Formula & Space group & System & Method & Remark & Result & observed \\
\hline
A-type Y2O3 & P-3m1 & - & r²SCAN+D3(BJ) & - & Hill-averaged shear modulus G$_{H}$ 54.81 GPa; E$_{Hill}$ 147.0 GPa; relative energy E$_{rel}$ (reference: Ia$\bar{3}$ structure) 44.10 meV/atom; Poisson's ratio (Voigt–Reuss–Hill average) 0.341; longitudinal sound speed in the polycrystalline material 6.378 km/s & Y2O3 (Ia-3): shear modulus = 67 GPa, Young's modulus = 176 GPa (polycrystal, compiled measured moduli), Poisson's ratio = 0.3; Y2O3 (cubic, Ia-3): longitudinal speed of sound = 6.66 km/s (polycrystal, 298 K, resonance) \\
SrBiO$_{2}$Cl & No. 63 & - & PET-MAD-S 1.6 (machine-learned potential) & - & volume 20.0 Å3/atom & - \\
In$_{6}$O & No. 166 & - & LDA & doubtful: it includes the strain energy of another functional's geometry & formation energy -0.18 eV per atom & - \\
TaNbO$_{5}$ & No. 6 & +0.8% biaxial strain in the (001) plane & PBEsol & - & volume 13.9 Å3/atom & - \\
PbGeCSi & No. 156 & -2.4% biaxial strain in the (0001) plane & PW91 & doubtful: it includes the strain energy of another functional's geometry & strain energy per atom 30.99 meV/atom & - \\
Bi1 Ge1 Sb1 Te4 & R-3m, rhombohedral & at 4 gigapascals & rVV10 & - & calculated energy gap 0.23 eV & Bi1 Ge1 Sb1 Te4 (trigonal, R-3m) at ambient pressure: band gap = 0.2 eV \\
SiTi & No. 119 & - & WC & - & formation energy -0.34 eV per atom & SiTi (Pnma): formation enthalpy = -39.2 kcal/mol (298 K) \\
RuCo2NiSi8 & Pmmm & - & PBE & doubtful: it includes the strain energy of another functional's geometry & formation energy -0.34 eV per atom & - \\
K$_{5}$AuO$_{2}$I$_{2}$ & No. 55 & at 2 GPa & PET-OMat-S+D3(BJ) (machine-learned potential) & - & volume 25.7 Å3/atom & K5AuO2I2 (Pbam) at ambient pressure: volume = 27.84 Å³/atom (diffraction) \\
ScGaAlN$_{3}$ & No. 156 & - & LDA & - & second-order elastic constant C$_{13}$ 104.2 GPa; second-order elastic constant C$_{33}$ 530.2 GPa; second-order elastic constant C$_{44}$ 127.8 GPa; Poisson's ratio (Voigt–Reuss–Hill average) 0.243; longitudinal sound speed in the polycrystalline material 9.142 km/s; polycrystalline shear wave velocity 5.324 km/s & - \\
NaCl-type strontium monoselenide & - & - & MACE-MPA-0 (machine-learned potential) & without LO-TO splitting & highest-frequency Γ mode without LO–TO splitting 128 cm^-1 & zone-centre TO phonon = 141 cm⁻¹ \\
ZrTi2PdSi4 & Pm & +0.5% biaxial strain in the (010) plane & PBEsol & - & volume 15.3 Å3/atom & - \\
WSSe & No. 187 & -2.4% biaxial strain in the (0001) plane, other dimensions held & r²SCAN+rVV10 & - & calculated energy gap 0.65 eV & WSSe (P3m1): optical gap = 1.84 eV (film, 1 layer, photoluminescence band centre) \\
Al$_{4}$P$_{3}$N & No. 215 & - & LDA & - & second-order elastic constant C$_{44}$ 76.07 GPa; Poisson's ratio (Voigt–Reuss–Hill average) 0.264; estimated Vickers hardness (empirical correlation) 8.943 GPa; longitudinal sound speed in the polycrystalline material 8.381 km/s; polycrystalline shear wave velocity 4.747 km/s; Debye temperature derived from elastic moduli 611.6 K & - \\
Sc3InN4 & R-3m & +1.6% uniaxial strain along [0001] & PBEsol & - & mean ε$_{trans}$ -0.297 % & - \\
VNbC2 & R-3m & - & PBE & - & unit-cell edge length a 3.076 Å; unit-cell edge length c 14.88 Å; density ρ 6.858 g cm⁻³; mean distance to the closest neighbouring atom 2.146 Å & - \\
Fe$_{4}$N (tetrairon mononitride) & No. 215 & - & MACE-MPA-0 (machine-learned potential) & - & volume 10.9 Å3/atom & volume = 10.89 Å³/atom (diffraction) \\
hexagonal diamond elemental silicon & - & - & HSE06 & - & calculated energy gap 0.98 eV & band gap = 1.2 eV (4-layer polytype, optical transmission) \\
Al$_{2}$AsBi & No. 156 & - & PBE+D3 & - & volume 27.6 Å3/atom & - \\
PtCrSTe & No. 160 & - & PET-OMat-S (machine-learned potential) & doubtful: it includes the strain energy of another functional's geometry & formation energy -0.14 eV per atom & - \\
Au (gold) & - & - & LDA & - & electronic density of states near the Fermi level (within about 0.2 eV) 0.279 states/eV per atom; average Fermi velocity 13.46 10⁵ m/s & - \\
VMo$_{3}$P$_{4}$ & No. 25 & +3% uniaxial strain along [001] & PBE & - & unit-cell edge length a 3.197 Å; unit-cell parameter b 6.323 Å; unit-cell edge length c 5.743 Å; density ρ 6.617 g cm⁻³; mean distance to the closest neighbouring atom 2.442 Å; shortest P–neighbor distance in the first coordination shell 2.424 Å & - \\
PtSe$_{2}$ (platinum(IV) selenide) & - & two-dimensional crystal, -0.5% uniaxial strain in its plane, at right angles to a shortest lattice vector & HSEsol & - & electron affinity (EA) 4.29 eV & - \\
AlGa2P3 & Imm2 & at 8 GPa & PBEsol & - & bulk modulus B 118 GPa & - \\
BaNi$_{2}$PbSi & No. 107 & on the lattice of BaNi2GeSi & LAK & - & electronic density of states near the Fermi level (within about 0.2 eV) 0.652 states/eV per atom & - \\
Cr$_{2}$WMoN$_{4}$ & No. 156 & -1.2% biaxial strain in the (0001) plane & PBEsol & doubtful & electronic density of states near the Fermi level (within about 0.4 eV) 0.570 states/eV per atom; strain energy per atom 6.288 meV/atom; mean in-plane stress (negative in compression) -9.277 GPa & - \\
calcite-type nitrate of soda & - & -3% biaxial strain in the (0001) plane & RPBE & - & volume 13.9 Å3/atom & unstrained NaNO3 (R-3c): volume = 12.48 Å³/atom (293 K, diffraction) \\
CrN (chromium(III) nitride) & No. 194 & - & r²SCAN & - & electronic density of states near the Fermi level (within about 0.2 eV) 0.663 states/eV per atom & - \\
BSbO4 & P6422 & - & PBEsol+D3 & - & effective mass of electrons 0.39 m_e & - \\
Al2PAs & R3m & - & PBEsol & - & Hill-averaged shear modulus G$_{H}$ 42.51 GPa; E$_{Hill}$ 108.2 GPa; second-order elastic constant C$_{11}$ 144.2 GPa; second-order elastic constant C$_{12}$ 51.19 GPa; second-order elastic constant C$_{13}$ 42.19 GPa & - \\
RhCo3Ni4Al8 & P4/mmm & +1.5% shear strain between [110] and [001] & LDA & - & calculated energy gap 0.00 eV & - \\
FePt2Ni9 & P4/mmm & +1% biaxial strain in the (110) plane & LDA (VWN) & - & electronic density of states near the Fermi level (within about 0.4 eV) 1.321 states/eV per atom; spin polarisation near the Fermi level -47.61 %; largest local spin magnetic moment μ$_{spin}$ 2.794 Bohr magnetons & - \\